Calculated properties

crystal, symmetry, case, functional, remark, calculated smallest direct gap [eV], experimental value
Sn₂Ge₃SiN₈, Cm, -, HSE06@PBE, -, 2.336, -
Y₂GeSiO₇, Cm, "uniaxial strain ∥ [001]: +1.5%, transverse dimensions constant", HSE06@PBE, -, 6.109, -
c-zirconia, -, under 6 GPa, GW (G0W0 from PBE), -, 5.197, "ZrO2 (monoclinic, P21/c) at ambient pressure: smallest direct gap = 5.3 eV (electron energy loss spectroscopy)"
GaAlO₃, Cm, (001) plane strained biaxially by -0.75%, PBE+D3(BJ), -, 3.454, "GaAlO3 (alloy, R-3c): band gap = 6.45 eV (film, XPS energy-loss onset)"
ordered Mo₀.₇₅W₀.₂₅S₂, Imm2, "ε_biax = +2% in the (010) plane, all other strains zero", optB88-vdW, -, 1.188, -
cubic CsPbBr3, Pm-3m, -0.75% biaxial strain in the (001) plane, HSE06@PBE, -, 1.771, -
gamma-Zn₃P₂O₈, -, -, DFT-PBEsol, -, 3.692, -
delafossite copper indium oxide, -, -, PBEsol+D3(BJ), -, 0.705, -
titanium dioxide, P3₂21, "ε_biax = +1.6% in the (0001) plane, all other strains zero", PBE0, -, 5.708, "unstrained TiO2 (anatase, I41/amd): smallest direct gap = 3.5 eV"
monoclinic indium germanate, -, under 6 GPa, HSE06@PBE, -, 4.089, In2Ge2O7 (C2/m) at ambient pressure: band gap = 4.43 eV
BaTiO3, P63/mmc, -, HSE03, -, 2.846, "BaTiO3 (P4mm): smallest direct gap = 3.05 eV (298 K, optical absorption)"
trirutile-type magnesium tantalate, -, uniaxial [001] strain of +0.8%, HSE06@PBE, -, 4.832, "MgTa2O6 (P42/mnm): optical gap = 4.28 eV (at an unstated temperature, from the absorption edge in transmission, on a single crystal)"
Cu2ZnSnS4, I-42m, -, DFT-PBE, doubtful: the gap is so narrow that the bands may be crossed or inverted, 0.053, -
ZrSn₃Se₈, P3̄m1, (0001) plane strained biaxially by +0.75%, PBE0@PBE, -, 1.852, -
RbKHgO₂, I4mm, uniaxial [001] strain of -2.4%, PBE0@PBE, -, 4.375, -
Cd2MgZnTe4, P2221, -, PBE0@PBE, -, 2.739, -
ordered Al₀.₂₅Ga₀.₇₅P, P4̄3m, (001) plane strained biaxially by +1.2%, GW (G0W0 from PBEsol), -, 1.916, -
Na₅LiSe₃, P6̄2m, under 2 GPa, DFT (LDA), -, 0.860, -
SiP2O7, P63/m, "+3% biaxial strain in the (0001) plane, other dimensions held", HSE06@PBE, -, 7.722, -
cassiterite (tin dioxide), -, -, DFT-PBE, -, 1.014, "band gap = 3.6 eV (300 K, optical)"
B₂NP, Cm, (001) plane strained biaxially by -1.5%, HSE06@PBE, -, 2.001, -
NbNO, I41md, -, HSE06@PBE, -, 2.832, NbNO (P21/c): band gap = 2.1 eV (film)
titanium orthosilicate, Pmn2₁, -, PBEsol+U, -, 1.934, -
SrAl₂HfO₆, I4̄2m, lattice parameters set to BaAl₂HfO₆ values, mBJ, -, 4.777, -